DFT results

HSE06 predicts that RhSbF8 in C2/m, No. 12 has a computed band gap of 3.11 eV.
r²SCAN gives V2Si2O9 in P3m1 a r2SCAN high-frequency relative permittivity of 2.61.
r2SCAN+rVV10 predicts that zinc cyanamide (ZnCN2) in I-42d, No. 122 has a volume of 12.8 A^3/atom. In the lab, it shows a volume of 13.16 Å³/atom (293 K, diffraction).
r²SCAN gives CsInF4 in Cmcm, No. 63 a volume of 20.2 A^3/atom.
r2SCAN+rVV10 predicts that the (10-11) facet of thallium(III) chloride (TlCl3) in R-3c, No. 167 has a surface energy σ of 0.26 J/m2.
HSE06 predicts that BaHo2BeO5 in P4/mbm, No. 127 (remark: 4f levels left out) has a computed direct band gap of 4.43 eV.
r²SCAN predicts that RbCoO2 in I-42d, No. 122 has a computed direct band gap of 0.26 eV.
r²SCAN gives antifluorite lithium telluride a volume of 23.0 A^3/atom. When it is measured, the volume is 22.93 Å³/atom (diffraction).